Computed values

compound; space group; system; experiment; functional; remark; result
Cs2Y2S3Te; P3m1; -1.5% biaxial strain in the (0001) plane; -; PBEsol; -; atomic volume 29.4 Å^3/atom
KAuS2; Pmmm; -; -; MGGAC; -; hole effective mass mh* harmonically averaged over directions 0.867 m_e
orthorhombic PtTa; Pmma; uniaxially strained by +2% along [001], zero transverse strain; -; PBEsol; -; "electronic density of states near the Fermi level (within about 0.2 eV) 0.837 states/eV per atom; average band velocity magnitude at EF 3.809 10⁵ m/s; E(ε) − E(0) 8.598 meV per atom; uniaxial normal stress (compression negative) 8.351 GPa"
hexagonal CNbRuV; P-6m2; -; -; HSEsol; -; atomic volume 12.1 Å^3/atom
hexagonal molybdenum phosphide; -; -; highest zone-centre phonon 409 cm⁻¹ (single crystal, Raman at room temperature); LDA; without LO-TO splitting; ω_max(Γ) 416 cm⁻¹
tetragonal AuI4Rb5; I4/mmm; -; -; HISS; -; calculated direct gap Eg,dir 3.546 eV
orthorhombic Fe2MnNb3Ru6; Immm; -; -; PBEsol; -; calculated bandgap 0.00 eV
trigonal HgSn2Te6Zn3; P3m1; -; -; r2SCAN; -; ΔHf -0.29 eV per atom